Calculated properties

| Crystal | Space group | Case | Method | Result | experiment |
|---|---|---|---|---|---|
| intermetallic Cu2NiAl (110) | P4mm, tetragonal | - | DFT-r2SCAN | H adsorption energy (r2SCAN) -0.55 eV; CH3 adsorption energy using the regularized-restored SCAN (r²SCAN) functional 0.62 eV; difference in adsorption energy (H minus CH3) at the r2SCAN level -1.18 eV | - |
| La6Hf10SnSe6S20 | C2/m, monoclinic | - | DFT-r2SCAN | volumetric mass density 6.27 g/cm³; cohesive energy 5.76 eV/atom; density of states at the Fermi level 0.292 per eV per atom | - |
| strontium chromium nitride (Sr3CrN3) | P6_3/m, hexagonal | - | DFT-r2SCAN | elastic shear modulus 33 GPa; Young's modulus (Y) 83 GPa | - |
| K2Ba3HgAs2S2 | P-3m1, trigonal | - | DFT-r2SCAN | volume 33.9 Å³ per atom | - |
| barium zirconium nitride (BaZr4N6) | Cmcm, orthorhombic | - | DFT-r2SCAN | formation enthalpy -1.70 eV/atom | - |
| calcium tungsten oxide (CaWO4) | P2/c, monoclinic | - | DFT-r2SCAN | volume 12.7 Å³ per atom | CaWO4 (I41/a): volume 13.03 Å³/atom (diffraction) |
| NdOs4P12 | Im-3 | (301) surface | DFT-r2SCAN | surface energy γ 1.65 J/m2 | - |
| ZnGa2Se2S2 | P-42m, tetragonal | - | QSGW | lowest direct quasiparticle bandgap at the QSGW level 3.39 eV | - |